DFT results

crystal & space group & system & functional & result & lab value \\
\hline
LaMnPN & P4/nmm & - & DFT-r2SCAN & maximum atomic magnetic moment μ$_{max}$ 3.57 μ_B; μ_0M_s 0.06 T; abs((N_↑ − N_↓)/(N_↑ + N_↓)) at E$_{F}$ 16 %; energy change from FM to the most stable non-FM ordering -251 meV per magnetic atom & - \\
PtTe2 & P-3m1 & (0001) surface & DFT-r2SCAN & workfunction 4.44 eV & PtTe2 (1T, P-3m1): work function = 4.65 eV (single crystal, (001) face, ultraviolet photoelectron spectroscopy) \\
CaO$_{2}$ (calcium peroxide) & I4/mmm & - & DFT-HSE06 & theoretical E$_{gap}$ 5.04 eV & - \\
NaSmS2 & R-3m & - & HSEsol & crystal density 4.26 g/cc; formation energy with respect to competing phases -88 meV/atom & - \\
Ge$_{2}$SeS & Pmc2$_{1}$ & - & r²SCAN+rVV10 & bulk modulus K 30 GPa & - \\
ZrMoN$_{2}$ & Pnma & - & r²SCAN+rVV10 & total magnetic moment per atom 0.00 μB per atom & - \\
Ba$_{3}$CoTa$_{2}$O$_{9}$ (barium cobalt tantalate) & P$\bar{3}$m1 & - & r²SCAN+U & bulk modulus K 152 GPa & - \\
B1 scandium monosulfide & - & - & r²SCAN+rVV10 & formation energy -2.15 eV per atom & formation enthalpy = -413 kJ/mol (NaCl type, 298 K) \\
CaLaMnWO$_{6}$ & Pc & - & r²SCAN+U & formation energy -2.87 eV per atom & - \\
ZrGeTe$_{3}$ & Pnma & - & HSE06+D3 & V/N 29.7 Å^3/atom & - \\
Hg$_{2}$CdS$_{3}$ & Cc & - & DFT-r2SCAN & lattice thermal conductivity along the a axis at room temperature from the Boltzmann transport equation with r2SCAN 0.54 W/m-K; b-axis lattice thermal conductivity at room temperature from the Boltzmann transport equation with r2SCAN 0.49 W/m-K; lattice thermal conductivity κ$_{L}$ in the c direction at room temperature from the phonon BTE with the r2SCAN functional 0.65 W/m-K; Λ$_{50}$ at room temperature (phonon BTE, r2SCAN) 6.8 nm; Tr(κ$_{L}$)/3 of the isotopically pure material at room temperature (BTE, r2SCAN functional) 0.57 W/m-K; four-phonon scattering fraction for heat-carrying modes at room temperature from the Boltzmann transport equation with r2SCAN 34.4 % & - \\
Ba$_{2}$Ag$_{2}$HfSe$_{5}$ & C2/m & - & Boltzmann equation in r²SCAN+rVV10 & r2SCAN BTE mode-averaged phonon linewidth normalized by frequency at room temperature 9.42 % & - \\